Simulation summary

Compound, Space group, Method, Calculated E_g [eV], measured
tetragonal Cs1 F4 Mn1, P4/n, DFT-HSE06, 3.55, -
hexagonal Ge1 Li1 P1, P6_3mc, DFT-HSE06, 0.76, -
trigonal Mn2 Sc1 Se4 Tl1, P-3m1, DFT-r2SCAN, 1.49, -
FeOF, P42/m, r2SCAN+U, 2.73, -
BaAu2SiS4, I222, DFT-HSE06, 1.68, -
hexagonal Cu1 K5 Sb2, P6_3/mmc, DFT-HSE06, 1.14, -
orthorhombic Ag5 La12 Ru2, Immm, DFT-r2SCAN, 0.00, -
triclinic Cs1 Mg1 O4 Ta1, P-1, DFT-HSE06, 5.67, -
tetragonal Cd1 O4 Ru2, I4_1/amd, DFT-r2SCAN, 0.00, -
Mn2CrF6, P21, r2SCAN+rVV10, 1.46, -
CaFeAs2, P21/m, DFT-r2SCAN, 0.08, -
trigonal Mg1 Mn1 N2 Sr1, P-3m1, DFT-HSE06, 1.34, -
Na3AlAs2, Ibam, DFT-HSE06, 1.72, -
trigonal Ba2 C6 Fe1 N6, P-3, r2SCAN+rVV10, 4.31, -
CsRbPa2S6, P21/m, DFT-HSE06, 2.74, -
hexagonal O3 Re1, P6/mmm, DFT-PBE, 0.00, "O3 Re1 (Pm-3m): band gap 0 eV (a metal, no gap)"
monoclinic Ca3 F12 Na2 V2, C2/m, r2SCAN+U, 2.89, -
monoclinic Cl2 Nb1 S2, C2/m, DFT-HSE06, 2.43, "band gap 1.89 eV (single crystal, 298 K, indirect, optical absorption)"
monoclinic Br2 Cl1 V1, C2/m, r2SCAN+U+rVV10, 1.26, -
rock-salt CsF, Fm-3m, B3LYP, 7.32, band gap 9.9 eV
monoclinic Mg1 Pd3 S6, C2/m, rev-vdW-DF2, 0.19, -
alpha-quartz-type GaAsO4, P3121, DFT-HSE06, 5.41, -
monoclinic O4 Re1 Tl1, C2/m, r2SCAN+rVV10, 3.50, -
BeN2, P63/m, DFT-HSE06, 1.77, -
Rb2MnVF6, P-6m2, r2SCAN+U, 2.58, -
V2MoB6, P6/mmm, DFT-r2SCAN, 0.00, -
tetragonal Co1 K1 O2, I-42d, DFT-PBEsol, 0.00, -
tetragonal Al3 B1 O16 P4, I-4, DFT-HSE06, 7.98, -
CaBeAs2, P21/m, DFT-r2SCAN, 0.00, -
LiLa4RhO8, Cmmm, DFT-r2SCAN, 0.52, -
monoclinic Si1 Te2 Tl1, P2_1/c, DFT-r2SCAN, 1.13, -
Cs2PdAs2, Cmcm, DFT-HSE06, 1.41, -